Computed values

Task: estimate the PBEsol+DMFT at 600 K result for cubic spinel MgV2O4 (double counting: following, kelvin: 600).
Answer: share of the density of states projected onto magnetic ions at the poorer edge of that gap 88 %

Task: estimate the DFT-r2SCAN result for ScThS3 in Cmcm, #63.
Answer: theoretical energy band gap 0.00 eV

Q: What does a Pourbaix diagram (r²SCAN+U, with tabulated energies of ions and oxides) give for Ni7O8 in P21/m (pH: 13)?
A: The Gibbs free energy relative to the stable Pourbaix phases at 1.6 V and pH 13 is 0.26 eV/atom, the proportion of atoms other than O and H forming aqueous or gaseous species at 1.6 V and pH 13 is 0.0 % and the Pilling–Bedworth ratio for the O-containing solids formed at pH 13 and 1.6 V is 1.5.

Task: estimate the DFT-PBE result for GdFe4Ga2Al6 in Immm, #71.
Answer: formation energy from the elements -0.39 eV/atom